DFT results

C15 HfCo2 (Fd-3m) by PBEsol => volume 12.9 Å³ per atom [experimental value: volume = 13.68 Å³/atom (diffraction)]